Calculated properties

We ran DFT (r2SCAN) on monoclinic ordered Ba0.5Sr1.5Au (C2/m) and found that its field gradient Vzz (Ba) is -4.22 ×10²¹ V/m², its field gradient's asymmetry (Ba) is 0.89, its quadrupole coupling size (Ba) is 24.1 MHz and its highest NQR line (Ba) is 13.5 MHz.

When rhombohedral Cr1 Hg2 O6 Pa1 (R-3) is calculated with r²SCAN+U, the field gradient Vzz (Hg) is 39.9 ×10²¹ V/m², the field gradient's asymmetry (Hg) is 0.00, the quadrupole coupling size (Hg) is 374 MHz and the highest NQR line (Hg) is 187 MHz.

We ran r²SCAN + SOC on hexagonal Mn6 Si6 Ti1 (P6/mmm) and found that its orbital moments (spins along c, Mn) is 0.021 μB and its orbital moments (spins along a, Mn) is 0.015 μB.

We ran r²SCAN + SOC on tetragonal Ag1 Fe1 Ga1 (P4/nmm) and found that its orbital moments (spins along c, Fe) is 0.047 μB, its orbital moments (spins along c, Ga) is -0.002 μB, its orbital moments (spins along a, Fe) is 0.049 μB and its orbital moments (spins along a, Ga) is -0.002 μB.

We ran hybrid DFT (HSE06) on the P-As pair (P_C–As_C) in cubic C (Fd-3m) (remark: As_C–P_C(0) is lower with its parts further apart) and found that its transition level above valence band (+1/0) is 3.61 eV and its transition level below conduction band (+1/0) is 1.69 eV.

We ran r²SCAN with HSE06's shift on amorphous indium-tellurium (14 at.% In and 86 at.% Te) and found that its computed Tauc gap is 0.760 eV and its refractive index at 1550 nm is 4.240.

We ran r²SCAN+rVV10 on monoclinic I2 Ir1 Th2 (C2/m) and found that its quadrupole coupling size (Ir) is 387 MHz and its highest NQR line (Ir) is 221 MHz.

We ran DFT (r2SCAN) on monoclinic Ga1 Pd2 Sr8 (Cm) and found that its field gradient Vzz (Pd) is -7.53 ×10²¹ V/m², its field gradient's asymmetry (Pd) is 0.56, its quadrupole coupling size (Pd) is 120 MHz, its highest NQR line (Pd) is 34.2 MHz, its field gradient Vzz (Ga) is 5.67 ×10²¹ V/m² and its field gradient's asymmetry (Ga) is 0.33.

When orthorhombic Ag1 F2 (Immm) is calculated with r²SCAN+rVV10 shifted to the HSE06 gap, the Abbe number is 5.4.

We ran DFT (r2SCAN) on MgSO4 (Cmcm) and found that its hole polaron mass is 10 m_e.

We ran r²SCAN + SOC on orthorhombic Ba2 Bi1 Mg1 Sb1 (Cmc21) (remark: The undoped crystal's own electrons and holes change the coefficient by 10 μV/K or more up to 10¹⁸ per cm³ at 900 K, and the second set's often at heavier doping and lower temperature too. Those values hang on the gap, and on giving electrons and holes the same relaxation time. r2SCAN usually makes a gap too narrow. HSE06 gives these bands a gap of 0.82 eV) and found that its undoped conductivity over relaxation time (300 K) is 1.1e-06 ×10¹⁸ per Ω m s.

When monoclinic Al2 H2 V5 (C2/m) is calculated with DFT (r2SCAN), the energy above hull is 56 meV/atom.

When a Ni atom occupying a Sn site (Ni_Sn) in amorphous SnO2 (mean over sites) is calculated with hybrid DFT (HSE06) (remark: this method failed its lab check; a learned potential made the glass), the transition level above valence band (-1/-2) is 1.65 eV and the transition level below conduction band (-1/-2) is 0.65 eV.

We ran r²SCAN + SOC on hexagonal Al3 Fe1 Sn2 Zr3 (P-62m) and found that its orbital moments (spins along c, Fe) is 0.036 μB and its orbital moments (spins along a, Fe) is 0.045 μB.

We ran r²SCAN + SOC on rhombohedral Co1 Zn3 Zr2 (R-3m) and found that its orbital moments (spins along c, Zr) is -0.024 μB and its orbital moments (spins along a, Zr) is -0.022 μB.

When the 193Ir Mössbauer spectrum of KBa2IrO4 (I4/mmm) is calculated with DFT (r2SCAN), the quadrupole splitting (Ir) is 4.45 mm/s, the field gradient Vzz (Ir) is 26.7 ×10²¹ V/m² and the field gradient's asymmetry (Ir) is 0.72.

We ran r²SCAN with HSE06 band edges on the Ga self-interstitial (Ga_i) in tetragonal ordered In0.5Ga0.5N (I-42d) (in equilibrium with the phases into which the crystal would decompose) (remark: further charges may be stable) and found that its formation energy with Fermi level at valence band top (charge +3) is 0.47 eV.

We ran r²SCAN with HSE06 band edges on interstitial Sr in SrSiN2 (P21/c) (in the growth that favours it most) (remark: further charges may be stable) and found that its formation energy with Fermi level at valence band top (charge +2) is 0.61 eV.

When orthorhombic La2 Mg1 S5 Zn1 (Cmc21) is calculated with HSE06 + SOC, the undoped conductivity over relaxation time (900 K) is 2e-05 ×10¹⁸ per Ω m s.

We ran DFT (r2SCAN) on monoclinic Ba3 Ga1 Zn2 (C2/c) and found that its net magnetic moment is 0.00 μB per atom.

When N on Se's site in 1T-SnSe2 (P-3m1) is calculated with r²SCAN+rVV10 with HSE06 band edges, the unpaired electrons (charge +1) is 0.00, the unpaired electrons (charge 0) is 1 and the unpaired electrons (charge -1) is 0.00.

When Mo0.75W0.25Te2 on PbI2 is calculated with r²SCAN+rVV10 with HSE06 band edges, the electron barrier from the lower sheet into the upper is 0.652 eV.

We ran r²SCAN + SOC on tetragonal Eu1 H1 I1 (P4/nmm) and found that its orbital moments (spins along c, Eu) is -0.038 μB, its orbital moments (spins along c, I) is 0.004 μB and its orbital moments (spins along a, Eu) is -0.027 μB.

We ran DFT (r2SCAN) on BaLa2Rh (R3m) and found that its formation energy is -0.44 eV per atom.

When hcp Dy (P63/mmc) is calculated with B3LYP, the volume is 33.3 Å³ per atom. In the lab, Dy (P63/mmc) shows a volume of 31.53 Å³/atom (49 K, diffraction).

When interstitial Ge in Li2GeO3 (Cmc21) is calculated with r²SCAN with HSE06 band edges (remark: further charges may be stable), the emission width at 300 K (electron capture at charge +4) is 0.69 eV.

When tetragonal Co1 Mn1 P2 Sr1 (I-4m2) is calculated with r²SCAN + SOC, the magnetic anisotropy constant is 0.25 MJ/m³, the magnetic anisotropy energy is 0.068 meV per magnetic atom, the magnetic anisotropy field is 2.4 T, the magnetic hardness parameter is 2.19 and the bound on the energy product is 13 kJ/m³.

We ran hybrid DFT (HSE06) on trigonal Ag2 Br6 Np1 (P-31m) and found that its computed least direct gap is 2.28 eV.

When mobile holes (h⁺) in rhombohedral As2 Se1 Te2 (R-3m) is calculated with r²SCAN + SOC (remark: The undoped crystal's own electrons and holes change the coefficient by 10 μV/K or more up to 10¹⁸ per cm³ at 600 K and up to 10¹⁹ at 900 K, and the second set's often at heavier doping and lower temperature too. Those values, of which some even have their sign reversed, hang on the gap, and on giving electrons and holes the same relaxation time. r2SCAN usually makes a gap too narrow. HSE06 gives these bands a gap of 0.61 eV), the Seebeck coefficient at 900 K (doping 1e+18 per cm³) is -40 μV/K.

We ran DFT (r2SCAN) on the 193Ir Mössbauer parameters of rhombohedral Ba1 Ir3 Si7 (R-3c) and found that its quadrupole splitting (Ir) is 1.08 mm/s, its field gradient Vzz (Ir) is 6.53 ×10²¹ V/m² and its field gradient's asymmetry (Ir) is 0.66.

We ran DFT (r2SCAN) on Y2IrZn (P21/m) and found that its field gradient Vzz (Ir) is 16.2 ×10²¹ V/m², its field gradient's asymmetry (Ir) is 0.63, its quadrupole coupling size (Ir) is 320 MHz and its highest NQR line (Ir) is 170 MHz.

When MnNiPtZn (I-4m2) is calculated with DFT (r2SCAN), the field gradient Vzz (Pt) is 10.6 ×10²¹ V/m² and the field gradient's asymmetry (Pt) is 0.00.